Computed values

In₄Ir₆ScZr₃ [Pm, #6] was studied in GGA-PBEsol, where its electronic DOS in a window of about ±0.4 eV centered on the Fermi energy equals 0.567 states/eV per atom and its enthalpy of mixing ΔH_mix from the R3m end members Sc₂Ir₃In₂ and Zr₂Ir₃In₂ equals 3.087 meV per atom.
ilmenite-type SnZnO₃ [R3̄, #148] was studied in SOGGA11, where its theoretical largest gap near EF equals 2.145 eV and its theoretical occupied-unoccupied gap equals 2.145 eV. Measurements on SnZnO3 (R-3) find a band gap of 3.7 eV (powder, optical absorption).
Within GGA-PBEsol, a slab model of the (100) surface of Fe₁₀Si (thickness ~10 Å, Co replacing the outermost Fe atoms) is found to have a theoretical band gap of 0.00 eV.
Neutral Zr_Ga in GaCoZr₄ [P4/mcc, #124] (24 atoms/cell) was studied in BEEF-vdW, where its electronic DOS in a window of about ±0.4 eV centered on the Fermi energy equals 1.233 states/eV per atom.
Within HSE, Mg_In (4-fold site) in In₇Ni₃ [Im3̄m, #229] (1-in-28 replacement) is found to have an electronic DOS in a window of about ±0.4 eV centered on the Fermi energy of 0.234 states/eV per atom.
Within r²SCAN, neutral Oᵢ in SnPd₄Sr₂Sb₃ [P4̄m2, #115] (30 atoms/cell) is found to have a largest atomic shift in the host crystal of 0.292 Å.
Within HSE12s+SOC, a 2D sheet of Pt₃HfSe₈ [C2/m, #12] (1 ML) is found to have a theoretical Eg (direct) of 1.440 eV.
Within PET-OMat-S (machine-learned potential), CuDyOSe [P4/nmm, #129] (remark: not the ground state) is found to have a cell volume per atom of 16.5 Å3/atom.